Computed values

Within r2SCAN, SrCaSb4 in P-1 (-0.5% biaxial strain in the (001) plane) is found to have a theoretical band gap of 0.00 eV.

Within HSE06, rhombohedral LaKS₂ in R-3m (uniaxial strain ∥ [1-100]: +1.5%) is found to have a theoretical band gap of 3.52 eV. Measurements on LaKS2 (R-3m) find a band gap of 3.82 eV (doped, band edge in photoluminescence excitation).

Within HSE06+D3(BJ), monoclinic NbO₂F in Cc is found to have a theoretical band gap of 3.91 eV. Measurements on NbO2F (alloy, Pm-3m) find a band gap of 3.29 eV (UV-vis diffuse reflectance).

Within CAM-B3LYP, theta-Al₂O₃ (ε_biax = -2% in the (001) plane) is found to have a theoretical band gap of 10.24 eV. Experimentally, unstrained Al2O3 (θ, C2/m) has a band gap of 7.4 eV.

Within r2SCAN, Mn2Au3Cu in P4/mmm is found to have a theoretical band gap of 0.00 eV.

Within r²SCANh, trigonal Sc₂S₂Te in P-3m1 is found to have a theoretical band gap of 1.62 eV.

orthorhombic WNb₂TiN₄ in Pmm2 was studied in r2SCAN, where its theoretical band gap equals 0.00 eV.

monoclinic H₄CrO₂Br₂ in C2/m was studied in AM05+U+SOC, where its theoretical band gap equals 1.75 eV.